Simulation summary

formula & space group & case & method & remark & result & experiment \\
\hline
Eu$_{2}$YBe$_{2}$Si$_{4}$ & Cmmm & - & r2SCAN & - & formation energy from the elements -0.57 eV/atom & - \\
Au$_{2}$InBi$_{2}$ & P6$_{3}$mc & non-spin-polarized & r2SCAN & - & bulk elastic modulus 75 GPa & - \\
hafnium(IV) nitride & Pnma & - & r2SCAN & - & ρ 11.60 g cm⁻³; energy above the convex hull of competing phases -84 meV/atom; cohesive energy (E$_{coh}$) 7.34 eV/atom & Hf3N4 (cubic (c-Hf3N4), I-43d): density = 13.06 g/cm³ \\
Mg$_{12}$Ni$_{2}$Pb$_{3}$ & I4/mmm & - & r2SCAN & - & ρ 4.69 g cm⁻³; energy above the convex hull of competing phases 47 meV/atom; cohesive energy (E$_{coh}$) 2.34 eV/atom; DOS(E$_{F}$) 0.35 per eV per atom & - \\
SnF$_{3}$ & Fm$\bar{3}$m & - & r2SCAN & - & bulk elastic modulus 55 GPa & - \\
SmMnCoSi$_{2}$ & I$\bar{4}$m2 & - & PBEsol & 4f moments left out & maximum atomic magnetic moment μ$_{max}$ 1.69 Bohr magnetons; magnetization 0.00 T; unsigned degree of spin polarisation at E$_{F}$ 0.0 %; E(lowest non-FM order) − E(FM) -8 meV per magnetic atom & - \\
Sr3FeO4Cl & P4/nmm & - & r2SCAN & - & formation energy from the elements -2.68 eV/atom & - \\
MgRuF6 & R-3 & - & r2SCAN & - & cell volume per atom 12.5 Å3/atom & - \\
Cs$_{2}$Be$_{2}$(SO$_{4}$)$_{3}$ & Imm2 & - & DD-r2SCANH with spin-orbit coupling & - & difference between the lowest direct and fundamental band gaps (E$_{dir}$ − E$_{g}$) in DD-r2SCANH 0.02 eV & - \\
Sc$_{3}$Zr$_{3}$C$_{2}$S$_{4}$ & R3m & - & r2SCAN & - & formation energy from the elements -1.70 eV/atom & - \\
BaGdCuSe$_{3}$ & Cmcm & - & r2SCAN+rVV10 & - & rigidity modulus 27 GPa; Young's modulus E 70 GPa & - \\
NbBO$_{4}$ & I4$_{1}$/a & - & r2SCAN+rVV10 & - & ρ 5.71 g cm⁻³; energy above the convex hull of competing phases 184 meV/atom; cohesive energy (E$_{coh}$) 6.75 eV/atom & NbBO4 (zircon type, I41/amd): density = 5.27 g/cm³ (X-ray density) \\
rock-salt yttrium arsenide & Fm$\bar{3}$m & - & r2SCAN & - & bulk elastic modulus 82 GPa & - \\
Ca2Yb2Sb2O & I4/mmm & - & r2SCAN+rVV10 & - & cell volume per atom 24.6 Å3/atom & - \\
K2MnO3 & P-1 & - & r2SCAN+U & - & cell volume per atom 14.5 Å3/atom & - \\
AgReN2 & P63/mmc & - & HSE06 & - & theoretical energy band gap 1.15 eV & - \\
KAg$_{3}$S$_{2}$ & P$\bar{3}$m1 & - & r2SCAN & - & cell volume per atom 27.4 Å3/atom & - \\
TiRuP & Pnma & - & HSE06 & - & theoretical energy band gap 0.00 eV & TiRuP (P-62m): band gap = 0 eV (a metal, no gap) \\
Li$_{3}$Ni$_{2}$F$_{10}$ & P2 & - & r2SCAN+U & the magnetic order is undecided & maximum atomic magnetic moment μ$_{max}$ 0.65 Bohr magnetons; magnetization 0.07 T; unsigned degree of spin polarisation at E$_{F}$ 100 %; E(lowest non-FM order) − E(FM) 0.0 meV per magnetic atom & - \\
LaZn$_{2}$ & Fd$\bar{3}$m & - & PBE & - & bulk elastic modulus 57 GPa & - \\
FeZrF$_{6}$ & P$\bar{1}$ & - & r2SCAN+U & - & maximum atomic magnetic moment μ$_{max}$ 3.48 Bohr magnetons; magnetization 0.00 T; E(lowest non-FM order) − E(FM) -1 meV per magnetic atom & - \\
NiCuSi & P$\bar{6}$2m & - & r2SCAN & - & bulk elastic modulus 176 GPa & - \\
A-site-ordered perovskite BaLaCo$_{2}$O$_{6}$ & P4/mmm & - & r2SCAN & - & formation energy from the elements -2.22 eV/atom & - \\
HfNiGa & P-62m & - & r2SCAN & - & bulk elastic modulus 163 GPa & - \\